Simulation summary

Q: What does DD-r2SCANH with spin-orbit coupling give for ZrAs2O7 (zirconium pyroarsenate) (C2/c)?
A: The theoretical band gap is 7.86 eV.

Q: What does HSE give for Th3LaN5 (P3m1)?
A: The theoretical band gap is 1.71 eV.

Q: What does DD-r2SCANH with spin-orbit coupling give for Na2SeO4 (Fddd)?
A: The theoretical band gap is 8.45 eV.

Task: estimate the HSE result for ThCuNS (P4/nmm).
Answer: theoretical band gap 2.42 eV

Task: estimate the r²SCAN result for InBiSr2O6 (R-3).
Answer: theoretical band gap 1.34 eV

Task: estimate the HSE result for Cs2S2O6 (cesium dithionate) (P63mc).
Answer: theoretical band gap 6.96 eV

Q: What does r2SCAN+rVV10 give for RbI2 (P4/mmm)?
A: The theoretical band gap is 1.59 eV.

Q: What does HSE give for CdTlAsS3 (C2/m)?
A: The theoretical band gap is 2.04 eV.

Q: What does r²SCAN give for GaZnAuPd (P4/nmm)?
A: The theoretical band gap is 0.00 eV.

Q: What does HSE give for GeS (germanium monosulfide) (Pca21)?
A: The theoretical band gap is 1.49 eV.
Experimentally, GeS (Pnma) has a band gap of 1.59 eV (single crystal, room-temperature absorption).

Task: estimate the r²SCAN result for SrLa2S2F4 (I4/mmm).
Answer: theoretical band gap 2.23 eV

Task: estimate the GGA-PBEsol result for Pt2InSn (P-6m2).
Answer: theoretical band gap 0.00 eV

Task: estimate the r²SCAN result for Dy2GeMoO8 (I-4m2) (remark: 4f levels left out).
Answer: theoretical band gap 2.53 eV

Q: What does HSE give for AgZn2InTe4 (I-42m)?
A: The theoretical band gap is 1.47 eV.

Task: estimate the r²SCAN result for SnRb2TeO6 (R3).
Answer: theoretical band gap 3.19 eV

Task: estimate the HSE result for AlBa2SbO6 (Fm-3m).
Answer: theoretical band gap 3.23 eV

Task: estimate the HSE result for BiNaGe2Cl14 (P-31c).
Answer: theoretical band gap 2.31 eV

Task: estimate the r²SCAN result for GaZrSi (Cmcm) (spin polarization neglected).
Answer: theoretical band gap 0.00 eV

Task: estimate the HSE result for ThO (Fm-3m).
Answer: theoretical band gap 0.00 eV

Task: estimate the r²SCAN result for Mg2Lu3Sb3O14 (R-3m).
Answer: theoretical band gap 3.61 eV

Task: estimate the HSE result for InLuBaO4 (Pnma).
Answer: theoretical band gap 4.34 eV

Task: estimate the HSE result for K2Hg(SeO3)2 (R-3m).
Answer: theoretical band gap 3.66 eV

Q: What does HSE give for BaNaSb (Pnma)?
A: The theoretical band gap is 1.38 eV.

Q: What does HSE give for Ba2Sr(O2)3 (Immm)?
A: The theoretical band gap is 3.98 eV.

Task: estimate the r2SCAN+rVV10 result for Ac3In (Pm-3m).
Answer: theoretical band gap 0.00 eV

Q: What does HSE06 with spin-orbit coupling give for MoB2P4 (P63/mmc)?
A: The theoretical band gap is 0.86 eV.

Q: What does HSE give for GaMg2CuSe4 (I-42m)?
A: The theoretical band gap is 2.26 eV.

Task: estimate the HSE result for SbO5P (C2/c).
Answer: theoretical band gap 4.94 eV

Task: estimate the HSE result for InCdBr3 (Pnma).
Answer: theoretical band gap 3.05 eV

Q: What does r2SCAN+rVV10 give for Rh7Si6Te8 (P21/c)?
A: The theoretical band gap is 0.00 eV.

Task: estimate the HSE result for ZnMgO2 (I41/amd).
Answer: theoretical band gap 3.76 eV
In the lab, Mg0.5Zn0.5O (alloy) shows a band gap of 4.5 eV (film).

Q: What does HSE give for cubic lithium sulphide?
A: The theoretical band gap is 4.33 eV.